ZrNi6Zn intermetallic (P-6m2) by OFR2 => density of states within about 0.2 eV of the Fermi level 1.031 states/eV per atom, spin polarisation near the Fermi level -27.82 %, largest spin moment on one atom 0.108 μB
CdCN2 (R-3m), -2.4% biaxial strain in the (0001) plane by HSE06 => calculated band gap 3.59 eV
indium bismuth antimonide In2BiSb (P-4m2) by SevenNet-0+D3(BJ) (machine-learned potential) => elastic constant C44 12.86 GPa, Poisson's ratio (Hill average) 0.377, longitudinal speed of sound in a polycrystal 2.888 km/s, transverse speed of sound in a polycrystal 1.284 km/s, elastic Debye temperature 129.8 K
IrCu4Ag4 intermetallic (I4/mmm) by PBEsol (remark: without LO-TO splitting) => top optical phonon 220 cm-1
HfZr2N (Cmmm) by BLYP => volume 18.6 Å³/atom
Nb4B2GeSe (P-6m2) by MS-PBEl => calculated band gap 0.00 eV
TiFeNiGa intermetallic (F-43m) by PET-OMat-S (machine-learned potential) (remark: not the ground state) => energy of formation -0.43 eV/atom
sodium gold gallium fluoride Na2AuGaF6 (C2/m), (100) plane strained biaxially by -1% by PBEsol => energy relative to the unstrained cell 0.736 meV/atom, mean in-plane stress, positive in tension -0.481 GPa
manganese aluminum (Pm-3m), (001) plane strained biaxially by +2.4% by HSE06 => calculated band gap 0.00 eV
rubidium lead hafnium selenide Rb2PbHfSe4 (P-1), ordered P-1 structure by HSE06 => calculated band gap 2.27 eV
BiSb5Te9 (P3m1) by PET-OMAD-S+D3(BJ) (machine-learned potential) (remark: without LO-TO splitting) => top optical phonon 171 cm-1
SbB7P6As2 (P3m1) by r2SCAN => energy of formation -0.30 eV/atom
C10H8BCl2N2 (P-1) by r2SCAN0 => calculated band gap 0.95 eV
SrAg4 intermetallic (I4/mmm) by PBEsol => density of states within about 0.2 eV of the Fermi level 0.371 states/eV per atom
ruthenium cobalt silicide Ru2CoSi (F-43m), in the unit cell of Fe2CoSi by HSE06 (remark: doubtful) => bulk modulus 422 GPa
yttrium nickel boride YNi4B (P6/mmm), at 2.5 gigapascals by r2SCAN => lattice constant a 4.926 Å, lattice constant c 6.853 Å, density 7.716 g/cm³, mean distance to the nearest neighbour 2.227 Å, shortest distance from B to its first shell of neighbours 2.017 Å, longest distance from B to its first shell of neighbours 2.017 Å
nitrogen (Pa-3) by HSEsol => calculated band gap 9.32 eV; vs expt.: N2 (Pa-3): optical gap = 8.5 eV (film, 6 K, VUV absorption)
Ni2AuZn intermetallic (P4/mmm), at 2.5 gigapascals by PBEsol => change in volume -1.296 %
fluorite-type cobalt disilicide by rSCAN => density of states within about 0.2 eV of the Fermi level 0.326 states/eV per atom, mean Fermi velocity 7.845 10⁵ m/s
indium telluride In2Te (Fmm2), strained +1.8% in shear between [100] and [010] by PBEsol+D3(BJ) => calculated band gap 0.00 eV
silver zinc scandium sulfide Ag2ZnSc2S5 (Cm) by PBEsol => volume 22.4 Å³/atom
Zr4MoGe3 (I4/mcm) by r2SCAN => bulk modulus 148 GPa
Ni3TiSiGe (P-6m2) by PBEsol => density of states within about 0.2 eV of the Fermi level 0.712 states/eV per atom
ErZrBi intermetallic (P4/nmm), at 6 gigapascals by HSE06 => net moment 0.78 μB/atom
Cd3ZnS2Te2 (R3m), +1% biaxial strain in the (0001) plane by PET-MAD-S 1.6 (machine-learned potential) => energy relative to the unstrained cell 1.524 meV/atom, mean in-plane stress, positive in tension 0.851 GPa
NbIr2Al5 intermetallic (I4/mmm) by PBEsol => density of states within about 0.2 eV of the Fermi level 0.136 states/eV per atom, shear modulus (Hill average) 104.2 GPa, Young's modulus (Hill average) 258.4 GPa, elastic constant C11 305.6 GPa, elastic constant C12 111.0 GPa, elastic constant C13 103.2 GPa
Sr5CaCd4 intermetallic (P4/mmm), (001) plane strained biaxially by +1% by r2SCAN => calculated band gap 0.00 eV
Ga2TeS (P4/mmm), at 1 GPa by PBEsol => volume 20.9 Å³/atom
EuNiSn3 intermetallic (I4mm) by BEEF-vdW => net moment 1.39 μB/atom
Ag2CuAl6 (Immm) by PBEsol => density of states within about 0.2 eV of the Fermi level 0.295 states/eV per atom
scandium carbide Sc4C3 (I-43d), (001) plane strained biaxially by +1% by PBEsol => volume 13.2 Å³/atom
platinum (Fm-3m) by PET-MAD-S 1.6 (machine-learned potential) => volume 15.4 Å³/atom; vs expt.: volume = 15.08 Å³/atom (diffraction)